Task: estimate the DFT-r2SCAN result for In replacing Ga in zinc-blende gallium(III) arsenide (F4̄3m, cubic) (substitution level 1/27).
Answer: energy of substitution 0.3 eV

Task: estimate the DFT-r2SCAN result for Ag₂CaMg₄Sr (Pmm2, orthorhombic).
Answer: electronic density of states near the Fermi level (within about 0.4 eV) 0.574 states/eV per atom

Task: estimate the DFT-r2SCAN result for a neutral missing Ni atom in Co₃Ge₆Ni₃Zr (P31m, trigonal) (39-atom simulation cell).
Answer: mean outward displacement of first-shell atoms from the defect site -0.042 Å and max. displacement of host atoms 0.093 Å

Q: What does PBEsol+DMFT give for the (110) surface of CoPtZn2 (Fm-3m) (6.2 Å film)?
A: The largest persistent d-electron local moment in the paramagnet is 1.271 μB, the highest instantaneous on-site magnetic moment of the d electrons is 1.651 μB and the mass enhancement factor is 4.913.

Task: estimate the DFT-r2SCAN result for a neutral Sc vacancy in thortveitite (Sc2Si2O7) (C2/m) (33-atom cell).
Answer: total magnetic moment per cell 3 μB and maximum local spin moment 0.571 μB

Task: estimate the DFT-PBEsol result for the (100) surface of MnGaAl2 (I4/mmm) (5.6 Å film) (remark: doubtful: two programs disagree under PBEsol).
Answer: spin polarisation of the electronic states near the Fermi level -15.84 %

Task: estimate the DFT-r2SCAN result for a (112̄0)-oriented surface of CoNi₂Pd (P6̄m2, hexagonal) (film thickness 7.7 Å).
Answer: calculated band gap E_g 0.0 eV

Q: What does PET-OMat-S (machine-learned potential) give for Co₂Ir₆RhTi₃ (P2/m, monoclinic)?
A: The B_0 is 252 GPa.

Q: What does DFT-r2SCAN give for a neutral missing O atom (site 4 of 4) in K₂NbO₆Ta (Cm, monoclinic) (30-atom simulation cell)?
A: The calculated width of the largest electronic gap close to E_F is 2.228 eV and the calculated energy gap between occupied and unoccupied states is 0.000 eV.
Experimentally, undoped KTa0.5Nb0.5O3 (alloy) has a band gap of 3.6 eV.

Task: estimate the r2SCAN+rVV10 result for a (100)-oriented surface of Co₂Ga₅Sr (Immm, orthorhombic) (film thickness 5.9 Å).
Answer: surface formation energy 1.4 J m-2

Q: What does DFT-r2SCAN give for the (001) surface of BaTeS3 (Pnma) (5.5 Å film)?
A: The electron affinity (EA) is 2.7 eV.

Task: estimate the rVV10 result for a neutral missing S atom (site 3 of 3) in Mo₃ReS₆Te₂ (Pmm2, orthorhombic) (24-atom simulation cell).
Answer: electronic density of states near the Fermi level (within about 0.4 eV) 0.363 states/eV per atom

Q: What does DFT-r2SCAN give for a (0001)-oriented surface of Al₃Ir (P6₃/mmc, hexagonal) (film thickness 15.5 Å)?
A: The electronic density of states near the Fermi level (within about 0.2 eV) is 0.418 states/eV per atom.

Q: What does DFT-r2SCAN give for a neutral Y vacancy (16-fold site) in Y3Cu7Zn2 (C2/m) (36-atom cell)?
A: The mean outward displacement of first-shell atoms from the defect site is -0.038 Å and the max. displacement of host atoms is 0.456 Å.

Task: estimate the r2SCAN+rVV10 result for ordered SnTe₀.₁₂₅S₀.₈₇₅ (Cm, monoclinic).
Answer: volume per atom 26 Å³ per atom

Task: estimate the GW (G0W0 from r2SCAN) result for LaTaO4 (Cmc21).
Answer: calculated width of the largest electronic gap close to E_F 5.221 eV and calculated energy gap between occupied and unoccupied states 5.221 eV

Task: estimate the DFT-r2SCAN result for Sb substituting for Ag in Ba2AgO3 (Immm) (1 in 5).
Answer: unit-cell parameter a 3.784 Å, lattice parameter b 4.340 Å, lattice parameter c 13.52 Å, average bond length at the dopant site (4 nearest neighbors) 2.057 Å and relative variation of the volume per atom 1.776 %

Task: estimate the WC result for neutral antisite Co on the Mn sublattice in CoMnSi₂ (P4/mmm, tetragonal) (32-atom simulation cell).
Answer: electronic density of states near the Fermi level (within about 0.4 eV) 0.446 states/eV per atom

Q: What does DFT-r2SCAN give for neutral antisite Zn on the Cu sublattice in CaCu₂Zn₃ (P6/mmm, hexagonal) (36-atom simulation cell)?
A: The electronic density of states near the Fermi level (within about 0.4 eV) is 0.419 states/eV per atom.

Q: What does r2SCAN+rVV10 give for a neutral missing F atom (3-fold site) in F₅NiSc (C2/c, monoclinic) (28-atom simulation cell) (remark: not the ground state)?
A: The total magnetic moment per cell is 7 μB and the maximum local spin moment is 1.766 μB.

Q: What does DFT-r2SCAN give for the (010) surface of Cs2Cd2OSe2 (C2/m) (8.7 Å film)?
A: The electron affinity (EA) is 2.5 eV.

Q: What does EAM (force field) give for Co₄MoNi₂W (Cmmm, orthorhombic) (remark: doubtful: it relaxed to a cell whose proportions differ from the given one's by over 8%)?
A: The highest zone-center phonon frequency of the computed cell is 298.4 1/cm and the mixing enthalpy with respect to I4/mmm WCo₂Ni and I4/mmm MoCo₂Ni is -0.236 meV/atom.

Task: estimate the WC result for Cl₂KTl (Fm3̄m, cubic).
Answer: calculated lowest direct band-gap energy E_dir 4.162 eV

Task: estimate the DFT-PBEsol result for AuLaPtSi₂ (P4/nmm, tetragonal).
Answer: B_0 143 GPa

Q: What does r2SCAN+D3(BJ) give for a neutral Te interstitial in PtSeTe (P3̄m1, trigonal) (24-atom supercell, referenced to the pure elements)?
A: The defect formation enthalpy ΔH_f is 2.8 eV.

Q: What does DFT-PBEsol give for a (112̄0)-oriented surface of ordered Hg₀.₂₅Zn₀.₇₅Se (P3m1, trigonal) (film thickness 8.1 Å)?
A: The electron affinity (EA) is 4.1 eV.

Q: What does DFT-PBEsol give for the (100) surface of MoNiSi (Pnma) (8.9 Å film)?
A: The electronic density of states near the Fermi level (within about 0.2 eV) is 0.616 states/eV per atom.

Task: estimate the rev-vdW-DF2 result for a neutral missing Zn atom (site 1 of 2) in Sc₂SiZn₃ (Fmmm, orthorhombic) (36-atom simulation cell).
Answer: electronic density of states near the Fermi level (within about 0.4 eV) 0.552 states/eV per atom

Task: estimate the DFT-r2SCAN result for AsCuMg (P6₃mc, hexagonal).
Answer: volume per atom 16 Å³ per atom
Measurements on AsCuMg (P4/nmm) find a volume of 16.31 Å³/atom (diffraction).

Task: estimate the DFT-HSE06 result for Fe₅NiPt₄ (Pmmm, orthorhombic).
Answer: magnetic moment 1.9 μB/atom

Q: What does N12 give for Nb substituting for Sn (next to 4 S and 2 Te) in a sheet of Sn2S3Te (1 in 12) (remark: doubtful: it includes the strain energy of another functional's geometry)?
A: The energy of substitution is -0.8 eV.

Q: What does MACE-MPA-0 (machine-learned potential) give for a neutral missing N atom (site 4 of 5) in Al₅GaN₅P (Cm, monoclinic) (36-atom supercell, referenced to the pure elements)?
A: The defect formation enthalpy ΔH_f is 5.2 eV.